Computed values

LuZnF5 (C2/c) / DFT (r2SCAN) / shear modulus 37 GPa / Young's modulus 100 GPa
NiH10As4O16 (P-1) / r2SCAN+U+rVV10 / shear modulus 16 GPa / Young's modulus 41 GPa
PbRh2O4 (P21/m) / DFT (r2SCAN) / shear modulus 36 GPa / Young's modulus 99 GPa
eta-Hf3N2 (R-3m) / DFT (r2SCAN) / shear modulus 151 GPa / Young's modulus 370 GPa
Zr3Ti5Re (P1) / DFT (r2SCAN) / shear modulus 48 GPa / Young's modulus 126 GPa
Ta9WRe3Ru2 (I4mm) / DFT (r2SCAN) / shear modulus 115 GPa / Young's modulus 301 GPa
Hf2Nb5Tc (Pmm2) / DFT (r2SCAN) / shear modulus 56 GPa / Young's modulus 151 GPa
Rh3Sn2Bi (P-62m) / DFT (r2SCAN) / shear modulus 71 GPa / Young's modulus 181 GPa
HfB (hafnium monoboride) (Cmcm) / DFT (r2SCAN) / shear modulus 176 GPa / Young's modulus 410 GPa
ErIrBe4 (F-43m) / DFT (r2SCAN) / shear modulus 68 GPa / Young's modulus 177 GPa
V3PtN (Pm-3m) / DFT (r2SCAN) / shear modulus 145 GPa / Young's modulus 359 GPa
L10-ordered MnGa / DFT (r2SCAN) / shear modulus 67 GPa / Young's modulus 165 GPa
NaBaBr3 (Pnma) / DFT (r2SCAN) / shear modulus 10 GPa / Young's modulus 25 GPa
BaPbSn2O6 (R3) / r2SCAN+rVV10 / shear modulus 86 GPa / Young's modulus 218 GPa
3R-LaCuO2 / r2SCAN+U / shear modulus 27.3 GPa / Young's modulus 75.4 GPa
maricite sodium iron phosphate / r2SCAN+U / shear modulus 47 GPa / Young's modulus 120 GPa
Mg2Si (R-3) / DFT (r2SCAN) / shear modulus 19 GPa / Young's modulus 37 GPa [measured: Mg2Si (Fm-3m): shear modulus 47.6 GPa (Voigt average from measured stiffnesses), Young's modulus 110 GPa (resonant ultrasound)]
RuB (ruthenium monoboride) (I41md) / DFT (r2SCAN) / shear modulus 147 GPa / Young's modulus 382 GPa
ScReB4 (Pbam) / DFT (r2SCAN) / shear modulus 190 GPa / Young's modulus 456 GPa
TlBiTe2 (thallium bismuth telluride) (R-3m) / r2SCAN+rVV10 / shear modulus 20 GPa / Young's modulus 51 GPa
SiPF7 (P213) / r2SCAN+rVV10 / shear modulus 6 GPa / Young's modulus 15 GPa
Cs4MgBi2 (P21/c) / DFT (r2SCAN) / shear modulus 5 GPa / Young's modulus 12 GPa
MgSn3Sb4 (Pm-3m) / DFT (r2SCAN) / shear modulus 20 GPa / Young's modulus 54 GPa
RhIrSe3 (P21/c) / r2SCAN+rVV10 / shear modulus 74 GPa / Young's modulus 191 GPa
Sr4PtAs2 (I-42d) / DFT (r2SCAN) / shear modulus 23 GPa / Young's modulus 58 GPa
α-arsenic telluride (C2/m) / r2SCAN+rVV10 / shear modulus 18 GPa / Young's modulus 45 GPa
NbI4 (Cmc21) / r2SCAN+D4 / shear modulus 8 GPa / Young's modulus 20 GPa
Tm3S4 (Pmmm) / r2SCAN+rVV10 / shear modulus 46 GPa / Young's modulus 115 GPa
CoAuO2 (P63/mmc) / r2SCAN+U / shear modulus 77 GPa / Young's modulus 206 GPa
Lu2Au3Al5 (Cmc21) / DFT (r2SCAN) / shear modulus 57 GPa / Young's modulus 146 GPa
FeAl2(PO4)3 (P-1) / r2SCAN+U / shear modulus 69 GPa / Young's modulus 176 GPa
Rh6VO4(PO4)5 (Amm2) / DFT (r2SCAN) / shear modulus 76 GPa / Young's modulus 192 GPa